First-principles data

hexagonal titanium aluminum carbide Ti3AlC2 (P63/mmc) by PET-OMat-S (machine-learned potential) -> formation energy -0.81 eV per atom
Y2ScAlN4 (R3m), R3m order with 10% unlike pairs by DFT (PBEsol) -> formation energy -1.65 eV per atom
tetragonal Ge2O6SiZr (P4/mmm) by SevenNet-0 (machine-learned potential) -> formation energy -1.78 eV per atom
trigonal ordered In0.5Ga0.5Bi (P3m1) by DFT-LDA -> formation energy 0.04 eV per atom
stannite Cu2GeSe4Zn by PET-MAD-S 1.6 (machine-learned potential) -> formation energy -0.44 eV per atom
orthorhombic S2SeSn2Zn (Imm2) by DFT (PBEsol) -> formation energy -0.34 eV per atom
rock-salt SZn (Fm-3m) by DFT-LDA (remark: doubtful: it includes the strain energy of another functional's geometry) -> formation energy -0.62 eV per atom; vs expt.: SZn (F-43m): formation enthalpy = -206 kJ/mol (298 K, thermochemical tables)
trigonal ordered Ge0.2Si0.8C (P3m1) by PBE+D2 (remark: doubtful: it includes the strain energy of another functional's geometry) -> formation energy -0.15 eV per atom
trigonal Se3TaTeZr (P3m1) by rev-vdW-DF2 -> formation energy -0.88 eV per atom
monoclinic ordered Sn0.25Ge0.75Se (Cm) by TPSS (remark: doubtful: it includes the strain energy of another functional's geometry) -> formation energy -0.31 eV per atom
Cd2Hg2S3Te (P3m1) by DFT (PBE) (remark: doubtful) -> formation energy -0.30 eV per atom
Ag6InAuS4 (R-3) by PET-OMAD-S (machine-learned potential) -> formation energy 0.03 eV per atom
cubic intermetallic Li2MgIn (Fm-3m) by DFT (PBE) -> formation energy -0.24 eV per atom
monoclinic hafnium titanium nitride Hf4Ti3N7 (C2/m) by DFT (PBEsol) -> formation energy -1.95 eV per atom
HfZr3N4 (P-6m2) by DFT-LDA (remark: doubtful: it includes the strain energy of another functional's geometry) -> formation energy -2.38 eV per atom
orthorhombic strontium aluminum zirconium oxide SrAl2ZrO6 (Imm2) by SevenNet-0 (machine-learned potential) -> formation energy -3.06 eV per atom
TiPS3, sheet by MACE-MPA-0 (machine-learned potential) -> formation energy -0.76 eV per atom
trigonal intermetallic Fe2Ni3 (P-3m1) by PET-OMat-S (machine-learned potential) -> formation energy 0.02 eV per atom
hexagonal aluminum bismuth oxide AlBiO4 (P63mc) by DFT (PBE) -> formation energy -1.34 eV per atom
trigonal potassium lithium fluoride K5LiF6 (P-3m1) by DFT (PBEsol) (remark: doubtful: it includes the strain energy of another functional's geometry) -> formation energy -2.67 eV per atom
GeBiSbTe4 (R3m) by DFT (PBEsol) -> formation energy -0.02 eV per atom
orthorhombic hafnium titanium niobium nitride HfTiNbN3 (Cmmm) by DFT (r2SCAN) (remark: doubtful: it includes the strain energy of another functional's geometry) -> formation energy -1.71 eV per atom
HfZr2Se6 (P-3m1) by DFT (PBEsol) -> formation energy -1.02 eV per atom
Mg3Zn2Cd3Se8 (Pm) by DFT (PBEsol) (remark: doubtful: it includes the strain energy of another functional's geometry) -> formation energy -0.82 eV per atom